Simulation summary

GFN1-xTB (tight binding) gives trigonal Al3PAs2 [P3m1] (-2.4% biaxial strain in the (0001) plane) an E_strained − E_unstrained of 11.60 meV atom⁻¹ and an average in-plane stress (tensile positive) of -3.739 GPa.
WC gives Ge2Sn [P3m1] a mean density of states in a window of roughly ±0.2 eV centred on E_F of 0.072 states/eV per atom.
LDA predicts that MnGeSSe [Pm] (remark: doubtful: it includes the strain energy of another functional's geometry) has a formation energy per atom of -0.15 eV per atom.
PBE predicts that rhombohedral LuCoMnO4 [R3m] (-4.5% biaxial strain in the (0001) plane, other dimensions held) has a mean nearest-neighbour distance of 1.942 Å, a shortest O nearest-neighbour distance of 1.894 Å and a longest O bond length in the first coordination shell of 1.957 Å.
r2SCAN gives AuCu3-type ScIn3 [Pm-3m] a cell volume per atom of 22.7 Å³ per atom. Experiment gives ScIn3 (Pm-3m) a volume of 22.18 Å³/atom (diffraction).
r2SCAN gives trigonal scandia [P-3m1] a cell volume per atom of 11.0 Å³ per atom. In the lab, Sc2O3 (Ia-3) shows a volume of 11.89 Å³/atom (296 K, diffraction).
LDA predicts that hcp copper has a minimum optical phonon frequency ω_min at the Γ point (imaginary modes negative) of 108.3 cm⁻¹.
Tersoff (force field) predicts that trigonal GeSi3 [P3m1] (-2% biaxial strain in the (10-10) plane) has a cell volume per atom of 20.1 Å³ per atom.
PBEsol predicts that AuAg3 [P63/mmc] has a cell volume per atom of 16.7 Å³ per atom.
PBEsol predicts that rhombohedral HfZr2WCl12 [R-3m] has a cell volume per atom of 29.0 Å³ per atom.
HSE06@PBE predicts that tetragonal Hf5SiN8 [I-4] has a theoretical lowest direct bandgap of 2.720 eV.
PET-MAD-S 1.6+D3(BJ) (machine-learned potential) predicts that orthorhombic SnGeO4 [Cmmm] has a minimum optical phonon frequency ω_min at the Γ point (imaginary modes negative) of 132.3 cm⁻¹.
PBE gives CsCl-type AgLa a theoretical bandgap energy of 0.00 eV. Experimentally, it has a band gap of 0 eV (a metal, no gap).
PBE gives tetragonal SnGeC14 [P-4m2] (-1% biaxial strain in the (001) plane) a theoretical bandgap energy of 1.55 eV.
PBEsol predicts that cubic copper(I) oxide [Pn-3m] has an a-axis lattice constant of 4.249 Å, a density of 6.196 g cm⁻³, a mean nearest-neighbour distance of 1.840 Å, a shortest Cu nearest-neighbour distance of 1.840 Å and a longest Cu bond length in the first coordination shell of 1.840 Å. When it is measured, a = 4.27 Å (cuprite) and the density is 6 g/cm³ (cubic).
PBEsol gives monoclinic YSc5GaN7 [Cm] (+1.6% biaxial strain in the (001) plane) an E_strained − E_unstrained of 7.123 meV atom⁻¹ and an average in-plane stress (tensile positive) of 6.201 GPa.